DFT results

monoclinic Cu8Ga7RhO16 (space group C2/m, monoclinic) by r2SCANh -> formation energy from the elements -1.47 eV atom⁻¹
orthorhombic TiNb2 (space group Cmcm, orthorhombic), (0 6 1) face by PBEsol -> workfunction 3.81 eV
Pd9Si2 (space group Pnma), (010) surface by r2SCAN -> workfunction 4.64 eV
monoclinic ZrCrMn (space group Pm, monoclinic) by r2SCAN -> magnetic moment per atom 0.01 μB per atom
monoclinic La2SbN (space group P2_1/m, monoclinic) by r2SCAN -> high-frequency dielectric constant ε_∞ (r2SCAN) 13.44
trigonal Zr2O (space group P312, trigonal), (11-22) face by r2SCAN+rVV10 -> workfunction 3.55 eV
tetragonal Sc2Si (space group I4/mcm, tetragonal) by r2SCAN -> ρ 3.22 g/cc, decomposition energy ΔE_d (compound minus competing phases) 115 meV per atom, cohesive energy 4.85 eV atom⁻¹, density of states at the Fermi level 0.68 per eV per atom
YNiGa2 (space group Cmcm) by r2SCAN -> average volume per atom 17.1 Å^3/atom [experiment: volume 17.18 Å³/atom (diffraction)]
Fe7Ga3 (space group C2/m), (510) surface by r2SCAN -> workfunction 4.68 eV
beta-MgMoO4 by r2SCAN -> electron polaron level depth (E_CBM − ε_pol) 2.04 eV, self-trapping energy of the electron polaron 0.89 eV, self-trapping energy E_ST of an electron polaron on a metal or metalloid atom 0.89 eV
triclinic Hg15Cd16MoO16Se16 (space group P1, triclinic) by r2SCAN -> bulk modulus K 59 GPa
tetragonal Hg2AuAlSe4 (space group I-42m, tetragonal) by r2SCAN+rVV10 -> magnetic moment per atom 0.00 μB per atom